Computed values

Crystal	Symmetry	System	Method	Remark	Result	observed
titanium(IV) selenide	-	2D form	DFT (PBE)	-	vacuum work function 5.36 eV	-
Ni6TlAlN2	P4/mmm	-	DFT-LDA	-	electronic DOS in a window of about ±0.2 eV centered on the Fermi energy 0.565 states/eV per atom	-
ordered Sc₀.₂₅Ga₀.₅Al₀.₂₅N	No. 6	-2% strain applied along the [010] axis	DFT (PBE)	-	lattice parameter along the a axis 5.276 Å; lattice parameter b 3.203 Å; length of lattice vector c 5.709 Å; density 4.603 g cm⁻³; mean nearest-neighbour distance 1.944 Å; smallest first-neighbour distance of aluminum 1.889 Å	-
β-trigermanium tetranitride	No. 176	-	WC	without LO-TO splitting	maximum zone-center phonon frequency (no LO-TO splitting) 873 cm⁻¹	Ge3N4 (Fd-3m): highest zone-centre phonon 856 cm⁻¹ (powder, Raman spectroscopy)